[TASK] AsS (space group C2/c): calculated E_gap = 2.05 eV; vs experiment: AsS (P21/c): band gap = 2.4 eV (single crystal, photoconductivity threshold)
[DFT-HSE06] BaCu₂Se₂ (space group Pnma), -1.2% (001) biaxial strain: calculated E_gap = 1.73 eV; vs experiment: unstrained BaCu2Se2 (Pnma): band gap = 1.63 eV (diffuse reflectance)
[DFT-r2SCAN] HfTiGe₂O₈ (space group I4̄), -0.8% (001) biaxial strain: calculated E_gap = 3.11 eV
[r²SCAN+D3(BJ)] CH₈N₄O₄Te (space group P1̄), -1% (100) biaxial strain: calculated E_gap = 3.33 eV
[AM05] GaInPAs (space group Pmm2): calculated E_gap = 0.29 eV
[HISS] GeV₂C₂Sn (space group I4̄m2): calculated E_gap = 0.00 eV
[r²SCAN+D3(BJ)] Bi₄Sb₂Se₃ (space group P3̄m1): calculated E_gap = 0.59 eV
[DFT-r2SCAN] ordered W₀.₂₅Mo₀.₇₅ (space group P2₁/m): calculated E_gap = 0.00 eV
[HSE06+D3] C₁₄H₂₄Si₂ (space group C2/m), at 1 GPa: calculated E_gap = 5.61 eV
[rev-vdW-DF2] WSnS₂Se₂ (space group P3̄m1): calculated E_gap = 0.00 eV
[HISS] Y₃Ni₄Ge₄ (space group Immm): calculated E_gap = 0.00 eV
[DFT-HSE06] ScSiGe (space group Cmcm), on the lattice of ScAlGe: calculated E_gap = 0.00 eV
[DFT-r2SCAN] YIr₂In (space group P6₃/mmc), +1.5% [11̄00] uniaxial strain: calculated E_gap = 0.00 eV
[DFT-HSE06] InAl₆BN₈ (space group P3m1): calculated E_gap = 2.58 eV
[DFT-HSE06] TiPbSe (space group P4/nmm): calculated E_gap = 0.00 eV
[DFT-HSE06] In3AlGaP2As3 (space group Pm): calculated E_gap = 1.04 eV
[DFT-HSE06] BaPd₂Ga (space group Pmmn): calculated E_gap = 0.00 eV
[r²SCAN+D3(BJ)] ZrSn2S6 (space group P-31c): calculated E_gap = 0.85 eV
[DFT-PBEsol] FeCoPdNi (space group P2/m), +1% biaxial strain in the (001) plane, other dimensions held: calculated E_gap = 0.00 eV
[r²SCAN50] CuAlS₂ (space group R3m): calculated E_gap = 5.00 eV; vs experiment: CuAlS2 (chalcopyrite, I-42d): band gap = 3.49 eV (300 K, direct, electroreflectance)
[DFT-HSE06] Ti₂Se₃ (space group R3̄m), -1% [112̄0] uniaxial strain: calculated E_gap = 0.00 eV
[DFT-r2SCAN] rock salt CdSe, -1.5% [001] uniaxial strain: calculated E_gap = 0.00 eV; vs experiment: unstrained CdSe (hexagonal, P63mc): band gap = 1.8 eV
[DFT-HSE06] WAs₄ (space group C2/c): calculated E_gap = 0.00 eV
[DFT-PBEsol] NiAs-type ScTe: calculated E_gap = 0.00 eV
[DFT-HSE06] W₃Ge₄ (space group I4/mmm): calculated E_gap = 0.00 eV
[DFT-r2SCAN] LuMn₂Sn₂ (space group I4/mmm) (remark: not the ground state): calculated E_gap = 0.00 eV
[DFT-PBEsol] GdMnRuSi₂ (space group I4̄m2): calculated E_gap = 0.00 eV
[DFT-PBEsol] Hf5C3P2 (space group R-3m): calculated E_gap = 0.00 eV
[DFT-HSE06] Sc₃Au₂Zn₂Sn₂ (space group Cm): calculated E_gap = 0.00 eV
[DFT-HSE06] ordered Zr₀.₅Ti₀.₅Pd (space group P4/mmm), -1% (001) biaxial strain: calculated E_gap = 0.00 eV
[DFT-HSE06] Ag₂ZnSiO₄ (space group Pc), +0.8% (001) biaxial strain: calculated E_gap = 2.25 eV
[DFT-HSE06] Ir₃AgCu₄ (space group Cm), (001) biaxial strain, ε_∥ = +1%, ε_⊥ = 0: calculated E_gap = 0.00 eV